First-principles data

PBEsol run on InTi2N MAX phase, lead substituting for indium, 1 in 8 finished: lattice constant a = 3.060 Å, lattice constant c = 13.88 Å, mean distance from the doped site to its 12 nearest neighbours = 3.010 Å, change in volume per atom = 0.461 %
PBE run on YScGaN3 (space group P3m1), C substituting for N (next to 3 Ga and 3 Sc), 1 in 12 finished: lattice constant a = 3.291 Å, lattice constant c = 7.744 Å, mean distance from the doped site to its 6 nearest neighbours = 2.269 Å, change in volume per atom = 0.987 %
SevenNet-0 (machine-learned potential) run on LuCaNa3Se4 (space group P-43m, #215), neutral antisite sodium on the lutetium sublattice, 36-atom cell, from the pure elements finished: formation energy = 2.74 eV
LAK run on Hg2SSe (11-20) surface (space group P3m1, #156), 8.5 Å film (remark: doubtful: it includes the strain energy of another functional's geometry) finished: surface energy = 0.17 J/m2
SevenNet-0 (machine-learned potential) run on ZrHfSeS3O2, nanosheet finished: formation energy = -1.44 eV/atom
PBE run on niobium tetratelluride (space group P4/mcc, #124) finished: volume = 30.5 Å³/atom; vs lab value: volume = 28.88 Å³/atom (diffraction)
PBE+D3(BJ) run on rock-salt zinc(II) oxide (001) surface (space group Fm-3m, #225), 6.4 Å film finished: surface energy = 0.98 J/m2
PBE run on GaAlP2 (space group P3m1, #156) finished: lattice constant a = 3.884 Å, lattice constant c = 12.77 Å
PET-MAD-S 1.6+D3(BJ) (machine-learned potential) run on Mo4Se5S3 (space group Cm, #8), nanosheet, 2 layers finished: cleavage energy = 0.45 J/m2
PBE+D3(BJ) run on CuBrI (space group P-4m2) (remark: doubtful) finished: density of states within about 0.4 eV of the Fermi level = 0.949 states/eV per atom
r2SCAN run on SiGe5N8 (space group R-3m) finished: formation energy = -0.27 eV/atom
PBE+D3 run on ice VIII (water), nitrogen substituting for oxygen, 6.25% N finished: net spin moment of the cell = 1 μB, largest spin moment on one atom = 0.249 μB
PET-OMat-S+D3(BJ) (machine-learned potential) run on SnHfSeS3 (space group C2/m, #12) finished: formation energy = -1.01 eV/atom
PBEsol run on Ti4C3N (space group Pm-3m), F substituting for N, 1 in 4 finished: density of states within about 0.4 eV of the Fermi level = 0.275 states/eV per atom
LDA run on VTeSe (space group P3m1, #156), nanosheet, 3 layers (remark: doubtful) finished: work function = 5.30 eV
PET-OMat-S (machine-learned potential) run on CuMn (11-20) surface (space group R-3m, #166), 5.1 Å film (remark: not the ground state) finished: surface energy = 1.69 J/m2
LDA run on AlGa2InO6 (space group R3, #146), neutral missing aluminum atom, 40-atom cell, from the pure elements finished: formation energy = 12.80 eV
r2SCAN run on Fe2MoB4 (space group Immm, #71) finished: net magnetic moment = 0.28 μB/atom
MACE-MPA-0 (machine-learned potential) run on lithium sodium carbonate (space group C2/m, #12) finished: volume = 11.6 Å³/atom; vs lab value: NaLiCO3 (P1): volume = 10.78 Å³/atom (295 K, diffraction)
r2SCAN run on Co3RhFe4 (space group P4/mmm, #123), neutral missing cobalt atom (site 3 of 3), 32-atom cell finished: density of states within about 0.4 eV of the Fermi level = 0.425 states/eV per atom, spin polarisation near the Fermi level = -36.52 %, net spin moment of the cell = 72.67 μB, largest spin moment on one atom = 3.180 μB
PET-OMAD-S (machine-learned potential) run on Sn14GeC (space group F-43m, #216) finished: bulk modulus = 46 GPa
LDA run on W3Ge2Si4, (100) surface slab, about 12 Å thick ({112} on the underlying tetragonal axes), with V for the outermost Si finished: mean distance to the nearest neighbour = 2.487 Å, height between the outermost atoms = 11.00 Å, distance from a replaced site to the nearest atom of the rest of the film = 2.380 Å
PBE run on SnSi3 (space group P3m1), (11-20) surface, 8.1 Å film, hydrogen-capped finished: ionization energy = 4.78 eV
PW91 run on Re3MoS4Te4 (space group R3m, #160), neutral missing sulfur atom (next to 1 Mo and 2 Re), 24-atom cell finished: density of states within about 0.4 eV of the Fermi level = 0.364 states/eV per atom